First-principles data

rock-salt PbSe (Fm-3m) | r2SCAN | cell volume per atom 29.5 Å^3/atom [measured: volume = 28.71 Å³/atom (diffraction)]
FeSe₂ (Pa-3) | PET-OMAD-S (machine-learned potential) | bulk modulus 137 GPa [measured: FeSe2 (marcasite, Pnnm): bulk modulus = 114.1 GPa (single crystal, 298 K, third-order Birch-Murnaghan fit, K0' fixed at 4.6, single-crystal X-ray diffraction)]
rock-salt ScAs (Fm-3m), -1% biaxial strain in the (001) plane | PBEsol | c-axis resistivity scaling figure of merit (ρ_0λ) 36.32 10⁻¹⁶ Ω m² | E_strain 3.042 meV per atom | mean in-plane normal stress in the tension-positive convention -2.517 GPa
MgZnSe2 (R-3m) | PBE | cell volume per atom 20.5 Å^3/atom